Formula; Space group; expt.; Method; Theoretical least direct gap [eV]
Hf1 Se2; Pnnm; Hf1 Se2 (1T, P-3m1): smallest direct gap = 2.02 eV (reflectivity); GGA-PBE; 0.07